crystal	symmetry	lab value	functional	formation energy from the elements [eV atom⁻¹]
TbFeO3	Pnma	formation enthalpy = -1372 kJ/mol (298.15 K, solid-state electrochemical cells and DSC)	PBE0	-2.8
cesium yttrium zinc selenide (CsYZnSe3)	Cmcm	-	optB86b-vdW	-1.5
Th3P4-type La3S4	-	formation enthalpy = -401 kcal/mol (298 K)	HSEsol	-2.4
TbVO4	I41/amd	-	HSEsol	-3.2
cubic calcium zirconate	Pm-3m	CaZrO3 (Pnma): formation enthalpy = -1767 kJ/mol (298 K, Kubaschewski's thermochemical tables)	PBE	-3.1
sodium tantalum oxide (Na2Ta4O11)	R-3c	-	BEEF-vdW	-2.7
alpha-niobium dioxide	I41/a	formation enthalpy = -796.2 kJ/mol (298 K)	r2SCAN0	-2.8
post-perovskite CaPtO3	-	-	rev-vdW-DF2	-1.8
lead copper oxide (PbCu2O2)	C2/c	-	r2SCAN	-0.8
Ag1 Bi1 P2 Se6	R-3	-	r2SCANh	-0.3
Ca3WO6	P21/c	formation enthalpy = -2930 kJ/mol (298 K, thermochemical tables)	PET-OMATPES (a learned potential that was trained on r2SCAN), at its own relaxed structure and not DFT's	-3.0
CdCl2-type ferrous chloride	-	formation enthalpy = -341 kJ/mol (hexagonal, 298 K)	B3LYP	-1.3